First-principles data

* YAg5Sb (P4/mmm): HSE06 (remark: doubtful: it relaxed to a cell whose proportions differ from the given one's by over 8%) bulk modulus 65 GPa
* BaCa$_{2}$As$_{2}$ (P$\bar{3}$m1, no. 164): PET-OMAD-S (machine-learned potential) volume 31.9 Å³/atom
* CsKSb$_{2}$O$_{4}$ (C2, no. 5): SevenNet-0 (machine-learned potential) formation energy -1.55 eV/atom
* NbV3C4 (Pm-3m): PBEsol calculated band gap 0.00 eV
* B2Al4AsSb5 (P3m1), +2.25% shear strain between [0001] and [1-100]: M06-HF calculated band gap 4.76 eV
* SrCd2SnSi (I4mm): r2SCAN lowest optical phonon at the zone centre (negative if imaginary) -39.49 cm⁻¹
* Mo$_{4}$AlGeC$_{2}$ (P$\bar{6}$m2, no. 187): PET-MAD-S 1.6 (machine-learned potential) (remark: without LO-TO splitting) highest zone-center phonon 581 cm-1
* MgS (F-43m): WC volume 23.2 Å³/atom [experiment: MgS (Fm-3m): volume 17.61 Å³/atom (diffraction)]
* SnPb$_{3}$STe$_{3}$ (Pmm2, no. 25): B3LYP (remark: doubtful) calculated band gap 1.16 eV
* ReTe$_{2}$ (P6$_{3}$/mmc, no. 194): rVV10 formation energy 0.26 eV/atom
* Mg$_{3}$Mn$_{2}$HgSe$_{6}$ (P3m1, no. 156): PBEsol (remark: not the ground state) volume 26.0 Å³/atom
* Al$_{3}$NPAs (Imm2, no. 44), under an applied pressure of 5 GPa: PBEsol lowest optical phonon at the zone centre (negative if imaginary) 86.50 cm⁻¹, mean lattice thermal conductivity at 300 K 19.53 W/(m K), mean lattice thermal conductivity at 300 K with a single isotope of each element 19.54 W/(m K)